First-principles data

PbZr2O2 (space group No. 139) | HSE06 hybrid DFT | average volume per atom 16.1 A^3/atom
Cd2MgSe3 (space group No. 36), ε_biax = +1% in the (001) plane | HSE06 hybrid DFT | lattice parameter a 13.04 Å | unit-cell parameter b 7.527 Å | c lattice constant 6.948 Å | density 4.735 g/cc | mean nearest-neighbour distance 2.615 Å | smallest first-neighbour distance of cadmium 2.669 Å
half-Heusler GaPtTa | DFT (PBEsol) | bulk modulus B_0 195 GPa
ZnMg3Se3Te (space group No. 6) | PET-OMat-S (machine-learned potential) | Voigt–Reuss–Hill shear modulus 16.55 GPa | Young's modulus (Voigt–Reuss–Hill average) 44.10 GPa | Poisson's ratio from the Hill-averaged bulk and shear moduli 0.333 | longitudinal wave velocity of the polycrystalline aggregate 4.188 km s⁻¹ | S-wave velocity of the polycrystalline material 2.097 km s⁻¹ | elastic-constant Debye temperature T_D 231.4 K
ZnZrSb2 (space group No. 38) | PET-OMat-S (machine-learned potential) | Voigt–Reuss–Hill shear modulus 21.00 GPa | Young's modulus (Voigt–Reuss–Hill average) 57.49 GPa | Poisson's ratio from the Hill-averaged bulk and shear moduli 0.369 | longitudinal wave velocity of the polycrystalline aggregate 3.718 km s⁻¹ | S-wave velocity of the polycrystalline material 1.694 km s⁻¹ | elastic-constant Debye temperature T_D 200.8 K
LuPtP (space group P-6m2), on the lattice of YPtP | DFT (PBEsol) | calculated energy band gap 0.00 eV
PtIrNiV (space group No. 47) | MACE-MPA-0 (machine-learned potential) (remark: without LO-TO splitting) | top zone-centre optical mode 219 1/cm
HgCu2Sr2O2Se2 (space group No. 139) | HSE06 hybrid DFT | softest optical mode frequency at q = 0 (negative if unstable) -84.82 1/cm
InNaSi (space group No. 129) | DFT (PBEsol) | enthalpy of formation 0.05 eV/atom
Ga3As2Sb (space group No. 156) | PET-OMAD-S (machine-learned potential) | Voigt–Reuss–Hill shear modulus 34.01 GPa | Young's modulus (Voigt–Reuss–Hill average) 84.94 GPa | single-crystal elastic constant C11 106.8 GPa | single-crystal elastic constant C12 32.96 GPa | single-crystal elastic constant C13 27.75 GPa | single-crystal elastic constant C33 116.9 GPa
Mo2SrGe2C (space group No. 123) | BEEF-vdW | DOS near E_F (about ±0.4 eV) 0.511 states/eV per atom
Ni2ZrMg (space group No. 225), +0.75% [001]/[110] shear strain | HSE06 hybrid DFT (remark: without LO-TO splitting) | top zone-centre optical mode 298 1/cm
NiCu3Ag (space group Cm) | r2SCAN meta-GGA | DOS near E_F (about ±0.4 eV) 0.488 states/eV per atom | maximum phonon frequency at Γ (simulation cell) 228.4 1/cm | energy of mixing ΔE_mix (reference states: NiCu4 and NiAg4, both in space group I4/m) 69.45 meV per atom
Ga6PdY (space group No. 123) | DFT (PBEsol) | average volume per atom 18.0 A^3/atom
chalcopyrite AgInS2 (space group I-42d) | B3PW91 | calculated minimum vertical band gap 1.748 eV; vs measured: band gap 1.9 eV (chalcopyrite, 298 K, low-temperature form)
Nb3Rh (space group Pm-3n) | DFT-LDA | average volume per atom 16.3 A^3/atom; vs measured: volume 16.73 Å³/atom (diffraction)